PBE+rVV10L run on Ge₃SiSn₄ (#156), -1.5% biaxial strain parallel to (0001) finished: theoretical bandgap energy = 0.00 eV
PBEsol run on intermetallic TaAl₂ (#180), at 12 GPa finished: theoretical bandgap energy = 0.00 eV
LDA run on stannite-type Ag₂S₄SnZn finished: theoretical bandgap energy = 0.25 eV
RPBE run on defect chalcopyrite CdGa2Te4 (I-4) finished: theoretical bandgap energy = 1.35 eV
HSE06 run on cubic perovskite AlO₃Y (#221), at 2.5 GPa finished: theoretical bandgap energy = 4.43 eV
LDA run on hexagonal Na₃Sb finished: theoretical bandgap energy = 0.51 eV [measured: band gap 1.1 eV (hexagonal, n-type photocathode)]
PBEsol run on Ir4CoAl3 (P3m1) finished: theoretical bandgap energy = 0.00 eV
r²SCAN run on palladium telluride PdTe₂ (#164), +2% biaxial strain parallel to (0001) finished: theoretical bandgap energy = 0.00 eV [measured: unstrained PdTe2 (P-3m1): band gap 0 eV (a metal, no gap)]
r2SCAN+rVV10 run on Li2ZrMoO4 (P-6m2), +3% biaxial strain in the (0001) plane finished: theoretical bandgap energy = 0.00 eV
HSE06 run on indium aluminum antimonide InAlSb₂ (#115) finished: theoretical bandgap energy = 1.18 eV
PW91 run on iron sulfide FeS (#186) (remark: doubtful) finished: theoretical bandgap energy = 0.00 eV [measured: FeS (phase not stated): band gap 0.1 eV]
PBE run on intermetallic HfNi₂ (#139) finished: theoretical bandgap energy = 0.00 eV